Calculated properties

GW (G0W0 from PBE) predicts that wurtzite AlN (P63mc) (+3% uniaxial strain along [11-20], other dimensions held) has a theoretical electronic band gap of 5.42 eV. In the lab, unstrained AlN (hexagonal, P63mc) shows a band gap of 6.28 eV (0 K).

GGA-PBEsol gives MgScGaSnN4 (Pm) ((100) in-plane biaxial strain of +2.4%) an energy relative to the unstrained structure of 10.75 meV per atom and an average in-plane normal stress (+ tensile, − compressive) of 5.150 GPa.

GGA-PBEsol gives Y3GaO6 (R3) a ΔEf of -3.17 eV atom⁻¹.

GGA-PBE predicts that wurtzite GaP (ε_[11-20] = -0.5%, uniaxial) has a theoretical smallest direct gap of 1.399 eV. As measured, GaP (P63mc) has a band gap of 2.19 eV (nanostructure, film, 10 K, photoluminescence excitation).

PET-MAD-S 1.6 (machine-learned potential) gives AlCu (Pm-3m) an atomic volume of 12.9 Å3/atom. In the lab, AlCu (C2/m) shows a volume of 14.03 Å³/atom (diffraction).

DFT-LDA gives In3Sn (Cmmm) an atomic volume of 25.1 Å3/atom.

HSE06@PBE gives HfSnS4 (P-3m1) (ε_[11-20] = -0.5%, uniaxial) a theoretical electronic band gap of 1.81 eV.

PET-OMat-S (machine-learned potential) gives CoCuAl (P3m1) a Hill shear modulus of 52.68 GPa, a Young's modulus E in the Hill approximation of 139.5 GPa, an elastic stiffness c11 of 209.3 GPa, an elastic stiffness c12 of 99.06 GPa, an elastic stiffness c13 of 78.68 GPa and an elastic stiffness c33 of 261.0 GPa.